[r2SCAN meta-GGA] Cu3InSn3Bi [Pmm2], at 3 GPa: volume per atom = 22 Å³ per atom
[HSE06 hybrid DFT] YScInN3 [Imm2], +0.75% uniaxial strain along [001]: theoretical E_gap = 2.2 eV
[DFT (PBEsol)] AlNi6Fe5 [Immm, #71], uniaxially strained by +0.75% along [001]: volume per atom = 11 Å³ per atom
[DFT (PBEsol)] Cu2CdCl4 [I-42m]: volume per atom = 22 Å³ per atom
[MS2] Li4SiGeS6 [P1]: theoretical E_gap = 3.2 eV
[HSE06 hybrid DFT] RhV4Nb [F-43m, #216], uniaxially strained by +1.5% along [001]: electronic DOS in a window of about ±0.2 eV centered on the Fermi energy = 0.803 states/eV per atom, E_strain = 1.651 meV/atom, uniaxial stress (+ tensile, − compressive) = 2.422 GPa
[HSE06+D3(BJ)] TiSOCl6 [P-1, #2], -3% (001) biaxial strain, out-of-plane dimension fixed: theoretical E_gap = 3.6 eV
[r2SCAN meta-GGA] Mg3S2Te [P63mc]: theoretical E_gap = 2.1 eV
[r²SCAN+rVV10] rocksalt GeTe, P = 2 GPa: electronic DOS in a window of about ±0.2 eV centered on the Fermi energy = 0.040 states/eV per atom, Voigt–Reuss–Hill shear modulus = 50.09 GPa, polycrystalline Young's modulus (Hill) = 119.0 GPa, elastic tensor component C11 = 194.3 GPa, elastic tensor component C12 = -1.66 GPa, elastic tensor component C44 = 30.83 GPa; vs expt.: GeTe (R3m) at ambient pressure: shear modulus 23.4 GPa (ultrasonic pulse-echo time of flight), Young's modulus 50.9 GPa (resonant ultrasound spectroscopy at room temperature)
[HSE06 hybrid DFT] InCs2H5 [P4/mmm, #123]: volume per atom = 22 Å³ per atom
[SCAN] Mn2Al2BaO8 [P-3, #147] (remark: doubtful: it includes the strain energy of another functional's geometry): E_form = -2.6 eV per atom
[DFT (PBEsol)] NiAu2 [Cmcm] (remark: doubtful: two programs disagree under PBEsol): index of refraction at 193 nm = 1.555
[HSE06 hybrid DFT] Co7W [Fm-3m, #225]: electronic DOS in a window of about ±0.2 eV centered on the Fermi energy = 0.445 states/eV per atom, spin polarization P close to the Fermi level = 48.70 %, largest local spin magnetic moment μ_spin = 1.906 μ_B
[r2SCAN meta-GGA] Ti6CSb [R-3]: theoretical E_gap = 0.0 eV
[r2SCAN meta-GGA] InAg7 [Pmmm, #47], at the lattice parameters of Ag7Al: Debye temperature derived from elastic moduli = 226.7 K
[DFT (PBEsol)] Ga2CoIr [P4/mmm, #123]: volume per atom = 13 Å³ per atom